First-principles data

In the lab, Zn4RbAs3 (P4/mmm) shows a band gap of 0.58 eV (polycrystal, Arrhenius fit of intrinsic resistivity above 595 K). HSE06 predicts that Zn4RbAs3 (P4/mmm, no. 123) has a calculated direct gap Eg^dir of 0.72 eV and a bandgap calculated with spin–orbit coupling (SOC) of 0.61 eV.